Calculated properties

crystal & space group & case & theory & remark & result & experimental value \\
\hline
TiMoSi2 & - & thin film exposing the (100) face, approximately 8 Å thick, indexed in the ordered unit cell, with Hf on the outermost Ti sites & PBE+rVV10L & - & calculated band gap 0.00 eV & - \\
Mg4CdO5(010) surface & Immm, #71 & 4.4 Å thick & PBE+D3 & doubtful: it includes the strain energy of another functional's geometry & surface energy 1.16 J/m2 & - \\
corundum-type In2O3 & R-3c & (0001) surface, 9.7 Å film & PBEsol+D3 & - & surface energy 1.45 J/m2 & - \\
TaNbN2 & P-6m2 & (11-20) surface, 4.4 Å film & PBE & - & mean distance to the nearest neighbour 2.109 Å; distance between the film's outermost nuclei 2.795 Å; shortest distance between two atoms 2.050 Å & - \\
tantalum pentoxide(010) surface & Cmmm, #65 & 6.6 Å thick & HSE06@PBE & - & electron affinity 3.11 eV & Ta2O5 (phase not stated): electron affinity = 3.3 eV \\
WN & P63mc & (11-20) surface, 7.2 Å film & PBEsol & - & calculated band gap 0.00 eV & - \\
TaWMo2 & Fm-3m, #225 & V(Mo) (q = 0), 32-site supercell & PBE & - & density of states within about 0.4 eV of the Fermi level 0.576 states/eV per atom & - \\
praseodymium & P63/mmc, #194 & - & PBEsol & - & volume 22.9 Å³/atom & Pr (Fm-3m): volume = 34.37 Å³/atom (diffraction) \\
HfTaTe4 & P2/m, #10 & two-dimensional crystal, 2 layers thick & r²SCAN+rVV10 & - & density of states within about 0.2 eV of the Fermi level 0.475 states/eV per atom & - \\
GaAlNP(11-20) surface & P3m1, #156 & 5.3 Å thick & LDA & - & ionization energy 5.65 eV & - \\
Ge5Si2C5 & Pm, #6 & V(Si) (q = 0) (3-fold site), 24-atom cell, μi = μi(pure element) & PET-MAD-S 1.6 (machine-learned potential) & - & defect formation energy 1.04 eV & - \\
In2SeS & P-3m1, #164 & S(In) (q = 0) (next to 1 In and 3 S), 32-atom cell, μi = μi(pure element) & MACE-MPA-0+D3(BJ) (machine-learned potential) & - & defect formation energy 2.23 eV & - \\
Ga2SeS & R3m & - & PBE+D3(BJ) & - & energy of formation -0.64 eV/atom & - \\
GeFe2O4 & I41/amd, #141 & Ga(Ge), 1 out of 4 & LDA & - & substitution energy -0.84 eV & - \\
TaNbRu2 & P4/mmm, #123 & - & r²SCAN & - & lattice constant a 3.048 Å; lattice constant c 6.839 Å; density 12.44 g/cm³; mean distance to the nearest neighbour 2.712 Å; shortest distance between two atoms 2.670 Å & - \\
WMoO6 & Pmn21 & - & r²SCAN+rVV10 & without LO-TO splitting & top optical phonon 1066 cm-1 & - \\